Computed values

Bi₂Ca [Cmmm] by a learned potential, on a structure that the potential relaxed and DFT didn't → MLIP-relaxed volume (no DFT relaxation) 30.46 Å³/atom, MLIP formation energy (MLIP-relaxed structure, no DFT relaxation) -0.591 eV atom⁻¹, ML-potential decomposition energy (negative if stable, structure relaxed by the potential and not by DFT) 15 meV/atom; vs experimental value: Bi2Ca (Cmcm): volume 30.82 Å³/atom (diffraction)
Na3Li5Si8O20 [P2] by a learned potential, on a structure that the potential relaxed and DFT didn't → MLIP-relaxed volume (no DFT relaxation) 11.51 Å³/atom, MLIP formation energy (MLIP-relaxed structure, no DFT relaxation) -2.882 eV atom⁻¹, ML-potential decomposition energy (negative if stable, structure relaxed by the potential and not by DFT) 58 meV/atom
RbNaFePO5 [P21/m] by a learned potential, on a structure that the potential relaxed and DFT didn't → MLIP-relaxed volume (no DFT relaxation) 16.20 Å³/atom, MLIP formation energy (MLIP-relaxed structure, no DFT relaxation) -2.287 eV atom⁻¹, ML-potential decomposition energy (negative if stable, structure relaxed by the potential and not by DFT) 28 meV/atom
CoAl [P213] by a learned potential, on a structure that the potential relaxed and DFT didn't → MLIP-relaxed volume (no DFT relaxation) 12.02 Å³/atom, MLIP formation energy (MLIP-relaxed structure, no DFT relaxation) -0.415 eV atom⁻¹, ML-potential decomposition energy (negative if stable, structure relaxed by the potential and not by DFT) 183 meV/atom; vs experimental value: CoAl (Pm-3m): formation enthalpy -0.572 eV/atom (298 K)
MgH₁₀SO₈ [P1] by a learned potential, on a structure that the potential relaxed and DFT didn't → MLIP-relaxed volume (no DFT relaxation) 8.89 Å³/atom, MLIP formation energy (MLIP-relaxed structure, no DFT relaxation) -1.379 eV atom⁻¹, ML-potential decomposition energy (negative if stable, structure relaxed by the potential and not by DFT) 35 meV/atom
Tl2SiB2O6 [R-3] by a learned potential, on a structure that the potential relaxed and DFT didn't → MLIP-relaxed volume (no DFT relaxation) 13.57 Å³/atom, MLIP formation energy (MLIP-relaxed structure, no DFT relaxation) -2.255 eV atom⁻¹, ML-potential decomposition energy (negative if stable, structure relaxed by the potential and not by DFT) 79 meV/atom
Li₃BO₃ [P-1] by a learned potential, on a structure that the potential relaxed and DFT didn't → MLIP-relaxed volume (no DFT relaxation) 8.84 Å³/atom, MLIP formation energy (MLIP-relaxed structure, no DFT relaxation) -2.485 eV atom⁻¹, ML-potential decomposition energy (negative if stable, structure relaxed by the potential and not by DFT) 54 meV/atom; vs experimental value: Li3BO3 (P21/c): volume 8.74 Å³/atom (diffraction)
Cu3P7S [P-1] by a learned potential, on a structure that the potential relaxed and DFT didn't → MLIP-relaxed volume (no DFT relaxation) 17.15 Å³/atom, MLIP formation energy (MLIP-relaxed structure, no DFT relaxation) -0.105 eV atom⁻¹, ML-potential decomposition energy (negative if stable, structure relaxed by the potential and not by DFT) 77 meV/atom